First-principles data

cubic ZnLiP in F-43m, +1% uniaxial strain along [001], other dimensions held by PW91 → calculated minimum direct band gap 1.660 eV
monoclinic V2ZnO6 in C2, at 15 GPa by PBEsol → calculated minimum direct band gap 2.064 eV [measured: V2ZnO6 (C2/m) at ambient pressure: smallest direct gap = 2.6 eV (powder, diffuse reflectance)]